Simulation summary

| Compound | Symmetry | experiment | Theory | Formation enthalpy [eV atom⁻¹] |
|---|---|---|---|---|
| rhombohedral Lu6MoO12 | R-3 | - | r²SCAN | -3.53 |
| ordered W$_{0.5}$Mo$_{0.5}$SeS | P$\bar{6}$m2, hexagonal | - | HSE06+D3 | -0.79 |
| K$_3$O$_{12}$Tc$_4$ | P4/mmm, tetragonal | - | r2SCAN+rVV10 | -1.78 |
| CsS$_3$ScZn | Cmcm, orthorhombic | - | GGA-PBEsol | -1.49 |
| rutile-type F$_2$V | - | - | r2SCAN+U | -3.00 |
| ordered PbZr$_{0.5}$Ti$_{0.5}$O$_3$ | P4mm, tetragonal | - | r²SCAN | -2.62 |
| Al$_3$NO$_3$ | P6$_3$/m, hexagonal | - | HSE | -2.57 |
| Os$_2$ReZr$_6$ | I4/mcm, tetragonal | - | r²SCAN | -0.30 |
| Ge$_2$Rh$_3$Sb | P6/mmm, hexagonal | - | vdW-DF-cx | -0.38 |
| HgN$_2$Si | I$\bar{4}$2d, tetragonal | - | r²SCAN | -0.34 |
| BiO$_3$Y | R3c, rhombohedral | - | r²SCAN | -2.53 |
| Ag$_4$In$_8$Sr | I4/mmm, tetragonal | - | r²SCAN | -0.18 |
| CHf$_4$N$_3$ | R$\bar{3}$m, rhombohedral | - | GGA-PBEsol | -1.69 |
| GaSe | I4/mcm, tetragonal | GaSe (phase not stated): formation enthalpy -161.2 kJ/mol, or -0.8354 eV/atom | r2SCANh | -0.49 |
| beta-GeS$_2$ | - | formation enthalpy -125 kJ/mol, or -0.431 eV per atom (at 298 K, by fluorine bomb calorimetry) | r2SCAN+rVV10 | -0.39 |
| ZnBe3Se4 | P63mc | - | r²SCAN | -0.89 |